## TaNb3Co2Ni2 (Cm, #8), 2 + 2 superlattice
HSE06 results
calculated band gap: 0.00 eV

## wurtzite-derived Mg2PN3
LDA results
calculated band gap: 3.69 eV
measured: optical gap = 5.0 eV (at an unstated temperature, by diffuse reflectance spectroscopy)

## CsKTlGaPb2 (Pmm2, #25), 1 + 1 superlattice
r2SCAN results
calculated band gap: 0.00 eV

## BaSrAt4 (P-3m1, #164), 1 + 1 superlattice
rev-vdW-DF2 results
calculated band gap: 2.75 eV

## Co2AlSi2 (P-3m1, #164)
AM05 results
calculated band gap: 0.00 eV

## beta-CuCNS (R3m, #160)
r2SCAN results
calculated band gap: 2.38 eV
measured: optical gap = 3.6 eV (β, p-type, absorption edge at 345 nm, diffuse reflectance)

## LaScZr2P4 (P2/m), 1 + 1 superlattice
HSE06 results
calculated band gap: 0.00 eV

## In2BrCl (Pmmn), 4 + 4 superlattice
HSE06 results
calculated band gap: 1.56 eV

## InNbO4 (P21212)
HSE06 results
calculated band gap: 3.82 eV

## Ba2Au2GaSn (Pmc2_1, #26), 1 + 1 superlattice
HSE06 results
calculated band gap: 0.00 eV

## Al2SbAs (P-6m2, #187), 1 + 1 superlattice
HSE06 results
calculated band gap: 0.00 eV

## A15 Nb3Pt
r2SCAN results
calculated band gap: 0.00 eV
measured: band gap = 0 eV (A15, a metal, no gap)

## IrSnSe (P2_1/c, #14)
GW (G0W0@r2SCAN) results
calculated band gap: 1.00 eV

## In4HgSeTe2 (P2/m, #10)
HSE06 results
calculated band gap: 0.00 eV

## MgMnSe2 (P4/mmm), 1 + 1 superlattice
HSE06 results
remark: not the ground state
calculated band gap: 1.09 eV

## CoPdB2 (P2_1/c, #14), 2 + 2 superlattice
PBEsol+DMFT results
calculated band gap: 0.00 eV

## Al2SeSBrCl (Pm, #6), 1 + 1 superlattice
CAM-B3LYP results
calculated band gap: 6.63 eV

## Cs2HfF4Br2 (C2/m, #12)
PBEsol results
calculated band gap: 4.93 eV

## Na2SrSeS (P3m1, #156), 3 + 3 superlattice
SCAN0 results
calculated band gap: 4.42 eV

## rock-salt tin telluride (Fm-3m, #225)
HSE06 results
calculated band gap: 0.24 eV
measured: band gap = 0.18 eV (NaCl type, 300 K)

## BaSrCa4SeTe5 (C2/m, #12), 2 + 2 superlattice
LC-ωPBE results
calculated band gap: 6.67 eV

## Ti6SnPb (P-3), 3 + 3 superlattice
HSE03 results
calculated band gap: 0.00 eV

## Hf4In (Immm, #71)
WC results
calculated band gap: 0.00 eV

## YPd2SiP (I4mm, #107)
LAK results
calculated band gap: 0.00 eV